First-principles data

Formula; Symmetry; Case; Theory; Volume per atom [Å³/atom]; experimental value
Ca4ScNbSe8; C2/m; -; PET-MAD-S 1.6 (machine-learned potential); 27.0; -
Li2CdZnP2; R3m; uniaxial strain ε = -4.5% along [1-100]; DFT-PBE; 17.1; -
CsAsCl4; Cmmm; -; DFT (LDA); 32.3; -
trigonal lithium hexafluorozirconate; -; under biaxial strain of +1% in the (0001) plane; DFT-PBEsol; 11.2; unstrained Li2ZrF6 (P-31m): volume 11.09 Å³/atom (diffraction)
β-tin(IV) nitride; -; under biaxial strain of +2% in the (0001) plane; DFT-PBEsol; 17.1; -
PZO; I4/m; -; MACE-MPA-0 (machine-learned potential); 18.2; PbZrO3 (Pbam): volume 14.25 Å³/atom (300 K, diffraction)
CaNi2Si2; I4/mmm; P = 6 GPa; DFT (LDA); 13.9; -
InGaAl2N4; P-42m; -; DFT-r2SCAN; 11.8; -
PbSnSe2; R-3m; uniaxial strain ε = +3.6% along [11-20]; DFT-PBEsol; 28.1; -
In2AlP2Sb; Imm2; -; PET-MAD-S 1.6 (machine-learned potential); 26.7; -
Dy2MnNi2Si5; Ibam; -; DFT-PBE; 15.1; -
Sr2TiRuO6; I4/m; -; MACE-MPA-0 (machine-learned potential); 12.5; -
Ba2CoMoO6; Fm-3m; P = 10 GPa; SevenNet-l3i5 (machine-learned potential); 12.8; Ba2CoMoO6 (Fm-3m) at ambient pressure: volume 13.22 Å³/atom (diffraction)
rock-salt SrS; Fm-3m; -; DFT-PBE; 27.9; volume 27.14 Å³/atom (diffraction)
CeIr5; P6/mmm; P = 20 GPa; MACE-MPA-0 (machine-learned potential); 16.6; CeIr5 (P6/mmm) at ambient pressure: volume 17.43 Å³/atom (diffraction)
antifluorite lithia; -; under biaxial strain of -2% in the (111) plane; PBE+D3(BJ); 7.5; unstrained Li2O (Fm-3m): volume 8.18 Å³/atom (diffraction)
δ-AuSn; P63/mmc; -; PET-MAD-S 1.6 (machine-learned potential); 23.0; volume 22.35 Å³/atom (diffraction)
CaZnO2; R-3m; at 12 GPa; DFT-PBEsol; 10.6; -
Rb2Pt3S4; Fmmm; -; WC; 24.7; volume 25.59 Å³/atom (diffraction)
SrCaTi2O6; I-42m; under biaxial strain of -2.4% in the (001) plane; rigid-ion Morse (force field); 11.4; -
CdZnSiO4; Imma; -; DFT-PBEsol; 10.9; -
NiAs-type nickel bismuthide; -; -; DFT (LDA); 18.4; -
Hf2Zr3O10; R-3m; at 4 GPa; DFT-PBE; 10.9; -
Cd3Zn3Se2Te4; P3m1; -; DFT-PBE; 30.5; -